Highest zone-center phonon (calculated without LO-TO splitting): theory against experiment

monoclinic GeAs (C2/m). Calculations give 310 cm⁻¹ with r2SCAN+rVV10. Measurements give 308 cm⁻¹ (single crystal, polarized Raman).

TaAs2 (C2/m). Calculations give 264.7 cm⁻¹ with PET-OMAD-S (machine-learned potential), 275 cm⁻¹ with r²SCAN, 279.3 cm⁻¹ with PBEsol and 285.3 cm⁻¹ with PET-OMAD-S+D3(BJ) (machine-learned potential). Experiment gives 286 cm⁻¹ (by Raman scattering, on a single crystal).

beta-BiI. Calculations give 133.6 cm⁻¹ with LDA, 132 cm⁻¹ with r2SCAN+rVV10, 130.3 cm⁻¹ with PET-OMAD-S+D3(BJ) (machine-learned potential), 123 cm⁻¹ with rVV10 and 132.4 cm⁻¹ with r2SCAN+D3(BJ). In the lab it is 115 cm⁻¹ (polarised Raman at room temperature).

K2PdBr4 (P4/mmm). Calculations give 250 cm⁻¹ with r2SCAN+rVV10, 256 cm⁻¹ with PET-OMAD-S (machine-learned potential) and 258.1 cm⁻¹ with PBEsol. Measurements give 254 cm⁻¹ (powder, far-infrared spectrum).

Ba2UZnO6 (Fm-3m). Calculations give 743 cm⁻¹ with r²SCAN and 739 cm⁻¹ with PBEsol. Measurements give 762 cm⁻¹ (powder, Raman).

brucite-type H2CoO2. Calculations give 3602 cm⁻¹ with rev-vdW-DF2. Experiment gives 3630 cm⁻¹ (powder, 295 K, infrared absorption).

smithsonite (ZnCO3) (R-3c). Calculations give 1433 cm⁻¹ with LDA, 1390 cm⁻¹ with PET-MAD-S 1.6 (machine-learned potential), 1363 cm⁻¹ with RPBE, 1459 cm⁻¹ with HSE06, 1417 cm⁻¹ with r²SCAN, 1404 cm⁻¹ with PBEsol, 1370 cm⁻¹ with PBE and 1392 cm⁻¹ with PET-OMAD-S (machine-learned potential). Measurements give 1408 cm⁻¹ (powder, Raman).

Ni2InSbO6 (R3). Calculations give 689 cm⁻¹ with r2SCAN+U, 680.5 cm⁻¹ with r²SCAN, 621.6 cm⁻¹ with PBEsol and 575.2 cm⁻¹ with CHGNet 0.3.0 (machine-learned potential). Measurements give 702 cm⁻¹ (single crystal, 300 K, polarized Raman scattering).